Benchmark for perovskite NdRhO3

### Volume
| source | value | notes |
|---|---|---|
| HSE06 hybrid DFT | 12.03 Å³/atom | calculated |
| r2SCAN meta-GGA | 12.18 Å³/atom | calculated |
| experiment | 12.01 Å³/atom | 294 K, diffraction |